Q: What does r²SCAN give for rutile GeO2 (space group P42/mnm)?
A: The cell volume per atom is 9.3 Å3/atom.
When GeO2 (P42/mnm) is measured, the volume is 9.26 Å³/atom (diffraction).

Q: What does Boltzmann equation in r²SCAN give for AgCuCdSiSe4 (space group I-4)?
A: The Wigner coherence term as a fraction of the total lattice thermal conductivity at room temperature (r2SCAN, Boltzmann transport) is 9.71 %, the ratio of largest to smallest principal lattice thermal conductivity at room temperature from the phonon Boltzmann equation at the r²SCAN level is 1.21, the lattice thermal conductivity along the least conductive direction at room temperature (BTE, r2SCAN) is 1.01 W m-1 K-1, the average frequency-normalised phonon linewidth at room temperature (Boltzmann transport, r2SCAN) is 4.29 % and the average κL at room temperature (BTE, r2SCAN) is 1.15 W m-1 K-1.

Q: What does r²SCAN+rVV10 give for AlGaMgTe4 (space group I-4, No. 82)?
A: The cell volume per atom is 32.0 Å3/atom.

Task: estimate the r²SCAN result for Ga3Co2Tm (space group Cmcm, No. 63) (remark: 4f moments left out).
Answer: net spin moment 0.00 μ_B/atom

Task: estimate the r²SCAN result for BiAuLi (space group F-43m, No. 216).
Answer: density 9.84 g/cm3, formation energy ΔEcp relative to the most competing phases -29 meV per atom, cohesive energy 2.81 eV atom⁻¹ and DOS(EF) 0.37 per eV per atom

Task: estimate the r²SCAN+rVV10 result for Y3Ca (space group P-6m2, No. 187).
Answer: cell volume per atom 34.9 Å3/atom

Task: estimate the r²SCAN+rVV10 result for the (112) surface of SrZnBi2 (space group I4/mmm).
Answer: work function φ 3.56 eV

Q: What does r²SCAN give for MgCdTeSe (space group R3m)?
A: The formation enthalpy is -0.96 eV atom⁻¹.

Q: What does AMSET without the carriers' screening of phonons (r²SCAN's bands fitted to HSE06's, with spin-orbit coupling) give for ordered Hg0.25Zn0.75Se (space group Pmn2_1, No. 31)?
A: The p-type carrier mobility at 600 K computed with AMSET is 9 cm²/Vs, the AMSET power factor S²σ at optimal hole doping at 600 K is 6.6 μW/(cm K²), the thermoelectric power from AMSET for 10¹⁹ holes/cm³ at 600 K is 402 uV/K, the peak p-type ZT at 600 K with an assumed lattice thermal conductivity is 0.31, the second-best-axis μp at 600 K computed with AMSET is 8 cm²/Vs and the Fröhlich scattering rate for holes in the pristine material at 600 K is 219.4 per ps.

Q: What does Boltzmann equation in PET-MAD, on a structure that the potential relaxed and DFT didn't give for Al4GeO8 (space group C2/m, No. 12) (temperature: 300, grain: 20)?
A: The orientationally averaged κph at room temperature from the BTE with MLIP force constants is 26.49 W m-1 K-1, the BTE-calculated κ_latt in the direction of easiest heat flow at room temperature (ML interatomic potential) is 41.27 W m-1 K-1, the lattice thermal conductivity along the least conductive direction at room temperature (BTE, machine-learned potential) is 15.60 W m-1 K-1, the ratio of largest to smallest principal lattice thermal conductivity at room temperature from the phonon Boltzmann equation with a machine-learnt potential is 2.65, the mean phonon thermal conductivity κph at room temperature for isotopically pure material (Boltzmann transport, machine-learned force field) is 26.87 W m-1 K-1 and the avg. phonon linewidth/frequency (300 K, BTE, ML potential) is 0.87 %.

Task: estimate the HSE06, without spin-orbit coupling result for orthorhombic ZnSiN2 (space group Pna21).
Answer: computed bandgap of the photodiode absorber 4.85 eV

Task: estimate the Slack's formula on r²SCAN+U's elastic constants result for PbVO3 (space group P4mm).
Answer: phonon thermal conductivity at room temperature (Slack model) 9.8 W m-1 K-1

Q: What does r²SCAN+rVV10 give for 1T-ZrS2 (space group P-3m1, No. 164)?
A: The formation enthalpy is -1.80 eV atom⁻¹.
Experiment gives it a formation enthalpy of -135.3 kcal/mol (298 K).

Task: estimate the r²SCAN+U result for an AlFeO3(01-12) slab (space group R-3, No. 148).
Answer: surface formation energy 1.54 J m⁻²

Q: What does r²SCAN+rVV10 give for wurtzite LaN?
A: The incompressibility is 92 GPa.
Experimentally, LaN (Fm-3m) has a bulk modulus of 135.5 GPa (powder, high-pressure XRD).

Task: estimate the r²SCANh result for α-Al2O3 (space group R-3c, No. 167).
Answer: net spin moment 0.00 μ_B/atom

Q: What does HSE give for Sn3Se4 (space group Pbam, No. 55)?
A: The computed minimum vertical gap between the valence and conduction bands is 0.29 eV.

Task: estimate the the Bethe-Salpeter equation for an X-ray absorption spectrum (on r²SCAN's bands) result for RhPSe (space group P2_13, No. 198).
Answer: X-ray absorption cross section at the first maximum of the phosphorus K edge from the Bethe–Salpeter equation 0.55 Mb

Q: What does r²SCAN+rVV10 give for InNi2Dy (space group Pmma, No. 51)?
A: The photon-energy span of the hyperbolic band is 0.00 eV, the C* value in CIELAB colour space is 2, the lightness L* is 79, the colour coordinate a* is 1, the CIELAB yellow-blue coordinate b* is 2 and the minimum ħω_p over polarizations is 3.60 eV.

Q: What does r²SCAN+rVV10 give for the (111) surface of HfCu (space group Cmcm)?
A: The work function φ is 4.35 eV.

Q: What does Boltzmann equation in r²SCAN+rVV10 give for TlSbP2S6 (space group P2_1, No. 4)?
A: The Wigner coherence term as a fraction of the total lattice thermal conductivity at room temperature (r2SCAN, Boltzmann transport) is 20.69 %, the ratio of largest to smallest principal lattice thermal conductivity at room temperature from the phonon Boltzmann equation at the r²SCAN level is 1.48, the lattice thermal conductivity along the least conductive direction at room temperature (BTE, r2SCAN) is 0.47 W m-1 K-1, the average frequency-normalised phonon linewidth at room temperature (Boltzmann transport, r2SCAN) is 3.87 % and the average κL at room temperature (BTE, r2SCAN) is 0.56 W m-1 K-1.

Task: estimate the HSE result for AlZnSbTe (space group Pmn2_1, No. 31).
Answer: computed minimum vertical gap between the valence and conduction bands 2.11 eV, computed E_gap with SO coupling 1.89 eV, density 4.86 g/cm3 and formation energy ΔEcp relative to the most competing phases 11 meV per atom

Task: estimate the r²SCAN result for a UBa2O5(10-2) slab (space group C2/c, No. 15).
Answer: surface formation energy 0.76 J m⁻²

Q: What does HSE06, on the structure from r²SCAN, of the electrons alone, at long wavelengths give for Mn3Co2O8 (space group Pmn2_1, No. 31)?
A: The linear birefringence is 0.435 and the index of refraction (n) is 2.563.